{"formula": "1T-VCl2", "xc": "RPBE", "remark": "it relaxed far from the starting structure", "formation energy [eV per atom]": -1.19, "experiment": "formation enthalpy -108 kcal/mol (298 K)"}
{"formula": "cubic KNbO3", "xc": "HSE06+D3", "formation energy [eV per atom]": -2.65, "experiment": "KNbO3 (orthorhombic perovskite, Amm2): formation enthalpy -1336 kJ/mol, or -2.769 eV/atom (powder, 298 K, oxide melt solution calorimetry with thermochemical cycle)"}
{"formula": "LaOBr", "sg": "P4/nmm, tetragonal", "xc": "PBE", "remark": "it relaxed far from the starting structure", "formation energy [eV per atom]": -2.99}
{"formula": "Rb2In2(Te4O10)(TeO3)2", "sg": "P-1, triclinic", "xc": "optB86b-vdW", "formation energy [eV per atom]": -1.38}
{"formula": "perovskite CsCaCl3", "xc": "revPBE+D3", "formation energy [eV per atom]": -2.48}
{"formula": "2H-AlN", "xc": "optB88-vdW", "formation energy [eV per atom]": -1.67, "experiment": "formation enthalpy -318 kJ/mol (298.15 K)"}
{"formula": "Ni3Sn-type LaAl3", "xc": "LAK", "formation energy [eV per atom]": -0.47, "experiment": "formation enthalpy -176 kJ/mol (powder, direct calorimetry)"}
{"formula": "CaCl2-type CaBr2", "xc": "r2SCAN0", "formation energy [eV per atom]": -2.40, "experiment": "formation enthalpy -682.8 kJ/mol"}
{"formula": "CdI2-type TiTe2", "xc": "HSE06", "formation energy [eV per atom]": -0.83, "experiment": "formation enthalpy -50.9 kcal/mol"}
{"formula": "double perovskite Ca3WO6", "xc": "BEEF-vdW", "formation energy [eV per atom]": -2.87, "experiment": "formation enthalpy -2933 kJ/mol (298 K)"}
{"formula": "defect pyrochlore AgSbO3", "xc": "vdW-DF3-opt2", "formation energy [eV per atom]": -1.07}
{"formula": "erlichmanite (OsS2)", "xc": "LAK", "formation energy [eV per atom]": -0.38, "experiment": "formation enthalpy -35 kcal/mol (298 K)"}
{"formula": "CsOH", "sg": "Cmc21, orthorhombic", "xc": "MS2", "formation energy [eV per atom]": -1.30, "experiment": "CsOH (Cmcm): formation enthalpy -417.2 kJ/mol (298 K)"}
{"formula": "CaWO4", "sg": "I41/a", "xc": "r2SCAN+rVV10, corrected for spin-orbit coupling", "formation energy [eV per atom]": -2.90, "experiment": "formation enthalpy -1645.2 kJ/mol (single crystal, 298 K)"}
{"formula": "CuSiO3·H2O dioptase", "xc": "r2SCANh", "formation energy [eV per atom]": -1.74, "experiment": "formation enthalpy -324.8 kcal/mol for CuSiO3(H2O) (dioptase)"}
{"formula": "rock-salt CsH", "sg": "Fm-3m", "xc": "vdW-DF2", "formation energy [eV per atom]": -0.31, "experiment": "formation enthalpy -13.48 kcal/mol (298 K, dissociation pressure)"}
{"formula": "NbRh3", "sg": "Pm-3m", "xc": "HSE06+D3", "formation energy [eV per atom]": -0.73}
{"formula": "long-period superstructure ε-Cu3Sn", "xc": "r2SCANh", "formation energy [eV per atom]": 0.00, "experiment": "Cu3Sn (orthorhombic Cu3Ti type, Pmmn): formation enthalpy -32.8 kJ/mol"}
{"formula": "tetragonal KN3", "xc": "LDA", "formation energy [eV per atom]": -0.40, "experiment": "formation enthalpy -0.33 kcal/mol, or -0.00358 eV/atom"}
{"formula": "LiYbW2O8", "sg": "P2/c", "xc": "BLYP", "formation energy [eV per atom]": -2.56}
{"formula": "TiOCl", "sg": "Pmmn, orthorhombic", "xc": "r2SCAN+rVV10", "formation energy [eV per atom]": -2.68, "experiment": "formation enthalpy -761.5 kJ/mol (FeOCl type, 298 K)"}
{"formula": "Heusler Rh2MnGe", "sg": "Fm-3m", "xc": "MACE-MPA-0 (a learned potential that was trained on PBE), at its own relaxed structure and not DFT's", "formation energy [eV per atom]": -0.44}
{"formula": "BaMnF4", "sg": "Cmc21", "xc": "BEEF-vdW", "formation energy [eV per atom]": -3.35}
{"formula": "Nb3Se5Cl7", "sg": "P21/m, monoclinic", "xc": "BEEF-vdW", "formation energy [eV per atom]": -1.08}
{"formula": "Ru2Si3", "sg": "Pbcn, orthorhombic", "xc": "SCAN", "formation energy [eV per atom]": -0.67}
{"formula": "α-Cd3As2", "sg": "I41/acd, tetragonal", "xc": "PBEsol", "formation energy [eV per atom]": -0.05, "experiment": "formation enthalpy -38.1 kJ/mol (tetragonal, 298 K)"}
{"formula": "CsPbI2Br", "sg": "Pnma, orthorhombic", "xc": "r2SCAN0", "formation energy [eV per atom]": -1.35}
{"formula": "CaCuP2O7", "sg": "P21/c, monoclinic", "xc": "HSE06", "formation energy [eV per atom]": -2.35}
{"formula": "LaRu4Sb12", "sg": "Im-3", "xc": "LAK", "formation energy [eV per atom]": -0.36}
{"formula": "Ag8SiS6", "sg": "Pna21, orthorhombic", "xc": "PBE", "remark": "it relaxed far from the starting structure", "formation energy [eV per atom]": -0.21}
{"formula": "HoPt3", "sg": "Pm-3m", "xc": "HSEsol", "formation energy [eV per atom]": -1.19}
{"formula": "TiBe12", "sg": "I4/mmm", "xc": "r2SCAN", "formation energy [eV per atom]": -0.16}